Simulation summary

| Formula | Space group | measured | Method | Result |
|---|---|---|---|---|
| Zn(IO$_{3}$)$_{2}$ | P2$_{1}$ | - | crystal optics for second-harmonic generation (r2SCAN's bands, shifted to HSE06's gap) | shortest phase-matched harmonic 309 nm; birefringence at 1550 nm 0.136; walk-off of the best phase-matched direction at 1550 nm 4.0 degrees |
| delafossite CuGaO$_{2}$ | R-3m | band gap 2.55 eV (powder, optical absorption) | an optimally tuned hybrid with spin-orbit coupling | computed band gap 3.0 eV |